DFT results

Zr3N2 in R-3m by DFT-HSE06 => calculated band gap Eg 0.00 eV
LaCuSi in P63/mmc, -1.5% uniaxial strain along [11-20] by DFT-r2SCAN => volume per atom 21.4 A^3/atom [lab value: unstrained LaCuSi (P63/mmc): volume = 21.41 Å³/atom (diffraction)]
rock-salt zinc(II) oxide by DFT (LDA) => volume per atom 9.3 A^3/atom [lab value: ZnO (P63mc): volume = 11.90 Å³/atom (298 K, diffraction)]
tetragonal MgSnSb2 in I-42d, No. 122 by DFT-r2SCAN => CBM effective mass 0.07 mₑ
rhombohedral Ba3As2O8 in R-3m, No. 166, same cell size and shape as Ba3V2O8 by DFT-r2SCAN (remark: doubtful: two programs disagree under PBEsol) => ⟨d⟩ from the As site to its 4 NNs 1.696 Å
trigonal Ni2HfAs2 in P-3m1, No. 164 by DFT-HSE06 => electronic density of states near the Fermi level (within about 0.2 eV) 0.344 states/eV per atom
tetragonal SrAgPd2Ga in I-4m2, No. 119 by DFT-PBEsol => lowest optical phonon frequency at Γ (imaginary shown as negative) 52.43 cm⁻¹, ρab (phonon-limited, 300 K) 20.50 uOhm cm, phonon-limited resistivity along the c axis at 300 K 64.29 uOhm cm, dimensionless electron–phonon coupling λel-ph 0.371, electronic mean free path ℓ at 300 K 7.434 nm
rhombohedral TlAlPAs in R3m, No. 160 by SCAN+rVV10 => hole effective mass (harmonic mean over directions) 0.093 mₑ
Pb4HgSe2Te3 in R3m by DFT-HSE06 => D_calc 8.237 g/cc, mean NN distance 3.024 Å, a-axis length 4.468 Å, lattice parameter c 54.93 Å, ⟨d⟩ from the Hg site to its 6 NNs 3.045 Å
D022 Pd3In, -1% isotropic strain within the (110) plane by DFT-r2SCAN => volume per atom 15.9 A^3/atom
LaY2Cu3O6 in C2/m by DFT-r2SCAN => formation energy per atom -2.56 eV/atom
La3FeBi in R3m, +1% biaxial strain in the (0001) plane by HSE12s+SOC => volume per atom 29.7 A^3/atom
cubic MgNbZn2 in Fm-3m, No. 225 by MACE-MPA-0 (machine-learned potential) => formation energy per atom 0.09 eV/atom
rhombohedral Ga2Al2PSb3 in R3m, No. 160 by PET-OMat-S (machine-learned potential) => bulk modulus B0 51 GPa
trigonal In3Al3Sb2As4 in P3m1, No. 156, -3% isotropic strain within the (11-20) plane by DSH => calculated Eg^dir 1.040 eV
orthorhombic CoTeI in Pmmn, No. 59, at 3 GPa by DFT-HSE06 => electronic density of states near the Fermi level (within about 0.2 eV) 0.199 states/eV per atom
monoclinic TlSeO3F in P2_1/m, No. 11 by DFT (LDA) => formation energy per atom -1.08 eV/atom
SrGa2P2 in P63/mmc by DFT-r2SCAN => elastic modulus C13 32.12 GPa, elastic modulus C33 136.3 GPa, elastic modulus C44 50.54 GPa, Voigt-Reuss-Hill Poisson ratio ν_VRH 0.202, longitudinal wave speed cL in a polycrystal 5.605 km/s, S-wave velocity of the polycrystalline material 3.425 km/s
monoclinic GaSbSeTe2 in C2/m, No. 12 by r2SCAN+D3(BJ) (remark: without LO-TO splitting) => highest optical phonon frequency at Γ 261 cm⁻¹
tetragonal MgBeGe2As4 in I-4, No. 82 by DFT (LDA) => CBM effective mass 0.19 mₑ
monoclinic tin monophosphide in Cm, No. 8 by vdW-DF3-opt1 => calculated band gap Eg 0.00 eV
cubic LaAu4In in F-43m, No. 216 by MACE-MPA-0 (machine-learned potential) => formation energy per atom -0.49 eV/atom
tetragonal Tl4SbPBi2 in I-4, No. 82 by DFT-PBEsol (remark: without LO-TO splitting) => highest optical phonon frequency at Γ 254 cm⁻¹
orthorhombic CsKRb2Br4F4 in Amm2, No. 38 by GAM (remark: doubtful: it includes the strain energy of another functional's geometry) => formation energy per atom -1.86 eV/atom
monoclinic Cd6S5Se in C2/m, No. 12 by DFT-PBEsol => formation energy per atom -0.54 eV/atom
tetragonal Hf4RhZn in P4/mmm, No. 123 by DFT-r2SCAN => volume per atom 19.1 A^3/atom
rhombohedral ordered MgSe0.25Te0.75 in R3m, No. 160, -0.8% isotropic strain within the (0001) plane by PBEsol+D3 => volume per atom 30.9 A^3/atom
Co4Ni4As3P in I4mm by vdW-DF2 (remark: doubtful: the average over energy may be far from the value at the Fermi level itself, and can even change the other way) => electronic density of states near the Fermi level (within about 0.4 eV) 0.714 states/eV per atom
monoclinic MgCuF4 in P2_1/c, No. 14 by SevenNet-l3i5 (machine-learned potential) (remark: without LO-TO splitting) => highest optical phonon frequency at Γ 496 cm⁻¹
trigonal Sc2GeSb2Te7 in P-3m1, No. 164, +2% isotropic strain within the (0001) plane by rVV10 (remark: without LO-TO splitting) => highest optical phonon frequency at Γ 209 cm⁻¹
triclinic CuAgS4O10 in P-1, No. 2, same cell size and shape as CuAgSe4O10 by HSE06+D3(BJ) => calculated band gap Eg 1.43 eV
BaCa3ZnAg in Imm2 by MS-B86bl (remark: doubtful: it includes the strain energy of another functional's geometry) => E_mix (ref. BaCa3Zn2 and BaCa3Ag2, both P4mm) 4.343 meV/atom